Volume: calculated and measured

Er2Mn2O7 (Fd-3m). Calculations give 10.8 Å³/atom with r2SCAN, 11.25 Å³/atom with PBE+U and 10.84 Å³/atom with r2SCAN+U. Experiment gives 10.94 Å³/atom (diffraction).

YRu2Ge2 (I4/mmm). Calculations give 17.94 Å³/atom with PET-OMat-S (machine-learned potential), 18.3 Å³/atom with LAK, 17.34 Å³/atom with HISS, 16.91 Å³/atom with LDA, 17.96 Å³/atom with PBE, 17.32 Å³/atom with PBEsol, 17.52 Å³/atom with HSE06 and 17.64 Å³/atom with r2SCAN. Experiment gives 17.56 Å³/atom (diffraction).

DyRuAsO (P4/nmm). Calculations give 16.48 Å³/atom with PET-OMat-S (machine-learned potential), 16.3 Å³/atom with HSE06, 16.5 Å³/atom with r2SCAN, 15.93 Å³/atom with PBEsol and 15.73 Å³/atom with SOGGA. In the lab it is 16.20 Å³/atom (295 K, diffraction).

DyMg3 (Fm-3m). Calculations give 24.47 Å³/atom with PBE, 24.02 Å³/atom with r2SCAN+rVV10 and 24.21 Å³/atom with r2SCAN. Measurements give 23.99 Å³/atom (diffraction).

C7H4Ag2O6S (P-1). Calculations give 10.88 Å³/atom with r2SCAN+rVV10. Measurements give 11.41 Å³/atom (295 K, diffraction).

ZnAl2Se4 (I-4). Calculations give 24.38 Å³/atom with HSE06, 24.85 Å³/atom with PBE, 22.77 Å³/atom with LDA, 23.53 Å³/atom with PET-OMAD-S (machine-learned potential), 23.57 Å³/atom with PBEsol, 24.91 Å³/atom with MACE-MPA-0 (machine-learned potential), 24.18 Å³/atom with r2SCAN and 23.52 Å³/atom with HSEsol. Experiment gives 23.58 Å³/atom (diffraction).

B31 MnP. Calculations give 12.08 Å³/atom with PET-OMat-S (machine-learned potential), 11.89 Å³/atom with CHGNet 0.3.0 (machine-learned potential), 12.34 Å³/atom with r2SCAN, 11.82 Å³/atom with SevenNet-0 (machine-learned potential), 11.97 Å³/atom with PBE, 11.95 Å³/atom with SevenNet-l3i5 (machine-learned potential) and 12.19 Å³/atom with r2SCAN+rVV10. Experiment gives 12.34 Å³/atom (diffraction).

TiS (P63/mmc). Calculations give 14.85 Å³/atom with SevenNet-l3i5 (machine-learned potential), 14.27 Å³/atom with PBEsol, 14.83 Å³/atom with r2SCAN, 14.86 Å³/atom with PBE, 14.41 Å³/atom with HSE06, 14.28 Å³/atom with HISS, 13.94 Å³/atom with LDA and 16.26 Å³/atom with vdW-DF2. Measurements give 15.18 Å³/atom (diffraction).